AK13 run on BaCaScNbO6 (#216) finished: average electronic part of the relative permittivity = 4.605, n_avg (long-wavelength limit, mean over directions) = 2.146, extraordinary minus ordinary refractive index = 0.000
HSEsol run on Cs2KMoBrF5 (#107) finished: transverse acoustic velocity vT in polycrystalline form = 1.444 km/s, ΘD (elastic) = 168.5 K
GGA-PBEsol run on BiTeS (#12), uniaxial [010] strain of +1.2% finished: min. optical phonon freq. at Γ (imag. as negative) = 27.66 cm^-1
PET-OMAD-S (machine-learned potential) run on SrNbNO2 (P4mm) finished: atomic volume = 13.6 Å3/atom
HSE06 hybrid DFT run on YTaAs (I4/mmm), +2.25% biaxial strain in the (001) plane finished: min. optical phonon freq. at Γ (imag. as negative) = 119.0 cm^-1
AM05 run on ScAlN2 (scandium aluminum nitride) (#160), -1% (11-20) biaxial strain finished: calculated electronic band gap = 2.91 eV
GGA-PBEsol run on orthorhombic SrZrO3 (#62) finished: total (electronic + ionic) dielectric constant = 37.4; vs measured: static permittivity 38 (ceramic, 293 K, at 1 MHz)
MACE-MPA-0+D3(BJ) (machine-learned potential) run on gamma-GaSe (#160), uniaxial [1-100] strain of +0.8% finished: atomic volume = 24.7 Å3/atom; vs measured: unstrained GaSe (P63/mmc): volume 24.24 Å³/atom (diffraction)
SevenNet-0 (machine-learned potential) run on ZrTi2B2 (zirconium titanium boride) (#139) finished: incompressibility = 133 GPa
GGA-PBEsol run on Nb4CN (#65) finished: E_form = -0.73 eV/atom
EV93 run on K4LiI5 (potassium lithium iodide) (#166) finished: effective mass of electrons = 0.37 mₑ
DFT-LDA run on InGaP2 (P3m1), -2.25% uniaxial strain along [1-100] finished: strain-induced change in total energy = 3.955 meV per atom, uniaxial normal stress (compression negative) = -2.489 GPa